Simulation summary

compound  symmetry  system  experiment  functional  remark  result
V<sub>2</sub>IrC  P6<sub>3</sub>/mmc  neutral oxygen interstitial, 32-site supercell  -  mTASK  -  density of states N(E) averaged over approximately E<sub>F</sub> ± 0.4 eV 0.542 states/eV per atom
Cu2Al3  P-3m1  Nb substituting for Al (11-fold site), 1 in 18  -  LDA  -  density of states N(E) averaged over approximately E<sub>F</sub> ± 0.4 eV 0.312 states/eV per atom
Ba2IrO4  I4/mmm  Sn substituting for Ir, 1 in 5  -  r²SCAN+SOC  -  density of states N(E) averaged over approximately E<sub>F</sub> ± 0.4 eV 0.344 states/eV per atom
Ni<sub>3</sub>Si  Pm-3m  rhenium substitutional on silicon, doped with 25% rhenium  -  AM05  -  density of states N(E) averaged over approximately E<sub>F</sub> ± 0.4 eV 0.782 states/eV per atom
Pt2Sn3  P63/mmc  Rh substituting for Sn (6-fold site), 5.56% Rh  -  r²SCAN+SOC  -  density of states N(E) averaged over approximately E<sub>F</sub> ± 0.4 eV 0.370 states/eV per atom
NbW<sub>2</sub>Mo<sub>5</sub>  I4/mmm  neutral niobium vacancy, 32-site supercell  -  HSE06  -  density of states N(E) averaged over approximately E<sub>F</sub> ± 0.4 eV 0.476 states/eV per atom
TiCu<sub>2</sub>Al<sub>3</sub>  Pm  -  -  PBEsol  -  density of states N(E) averaged over approximately E<sub>F</sub> ± 0.4 eV 0.415 states/eV per atom
AgInSn  F-43m  -  -  PBEsol  doubtful  density of states N(E) averaged over approximately E<sub>F</sub> ± 0.4 eV 0.340 states/eV per atom
FeRh2S4  I41/amd  -  -  HSE06  -  density of states N(E) averaged over approximately E<sub>F</sub> ± 0.4 eV 0.498 states/eV per atom
TiMo<sub>7</sub>  P4/mmm  -  -  r²SCAN+SOC  -  density of states N(E) averaged over approximately E<sub>F</sub> ± 0.4 eV 0.517 states/eV per atom
Sc<sub>6</sub>Sn<sub>2</sub>O  P-3m1  neutral tin antisite on the scandium site, 27-site supercell  -  AM05  -  density of states N(E) averaged over approximately E<sub>F</sub> ± 0.4 eV 1.021 states/eV per atom
Ti<sub>4</sub>Ru<sub>3</sub>Cu  Pmmm  tantalum substitutional on titanium (next to 4 Cu and 4 Ru), 1 of 16 replaced  -  BEEF-vdW  -  density of states N(E) averaged over approximately E<sub>F</sub> ± 0.4 eV 0.601 states/eV per atom
GeSiC<sub>3</sub>  Cm  -  -  r2SCAN  -  density of states N(E) averaged over approximately E<sub>F</sub> ± 0.4 eV 0.126 states/eV per atom
HfGa2-type TiAl<sub>2</sub>  -  -  -  r2SCAN  -  density of states N(E) averaged over approximately E<sub>F</sub> ± 0.4 eV 0.416 states/eV per atom
Heusler NbCo<sub>2</sub>Al  Fm-3m  -  ordered moment = 0.67 μB (for Co)  r2SCAN  -  density of states N(E) averaged over approximately E<sub>F</sub> ± 0.4 eV 0.249 states/eV per atom; spin polarisation near the Fermi level 90.40 %; largest atomic spin magnetic moment 1.181 μB
Mg<sub>4</sub>Ag<sub>3</sub>Sn  R-3m  neutral tin vacancy, 32-site supercell  -  HSE06  -  density of states N(E) averaged over approximately E<sub>F</sub> ± 0.4 eV 0.263 states/eV per atom
SnGe<sub>3</sub>Si  R3m  antimony substitutional on tin (site 1 of 2), 1 of 6 replaced  -  HSE06  -  density of states N(E) averaged over approximately E<sub>F</sub> ± 0.4 eV 0.176 states/eV per atom
In4GaTe4Se  Imm2  neutral In-on-Te antisite (site 2 of 4), 30-atom cell  -  r²SCAN+SOC  -  density of states N(E) averaged over approximately E<sub>F</sub> ± 0.4 eV 0.348 states/eV per atom
HfNi<sub>2</sub>Si<sub>2</sub>  I4/mmm  lead substitutional on nickel, doped with 25% lead  -  rVV10  -  density of states N(E) averaged over approximately E<sub>F</sub> ± 0.4 eV 0.367 states/eV per atom
Pt<sub>2</sub>Ni<sub>2</sub>Cu<sub>2</sub>Al<sub>9</sub>  P-3m1  neutral aluminum vacancy (next to 6 Al, 4 Cu and 1 Pt), 45-site supercell  -  r2SCAN  -  density of states N(E) averaged over approximately E<sub>F</sub> ± 0.4 eV 0.227 states/eV per atom
AuSb  Pnma  -  -  HISS  -  density of states N(E) averaged over approximately E<sub>F</sub> ± 0.4 eV 0.298 states/eV per atom
YAu2Al4Si  P4/nmm  -  -  HSE06  -  density of states N(E) averaged over approximately E<sub>F</sub> ± 0.4 eV 0.182 states/eV per atom
La<sub>2</sub>Pd<sub>4</sub>Zn<sub>3</sub>In  P-4m2  -  -  HSEsol  -  density of states N(E) averaged over approximately E<sub>F</sub> ± 0.4 eV 0.505 states/eV per atom
V<sub>4</sub>Mo<sub>3</sub>  R-3m  -  -  HSE06  -  density of states N(E) averaged over approximately E<sub>F</sub> ± 0.4 eV 0.780 states/eV per atom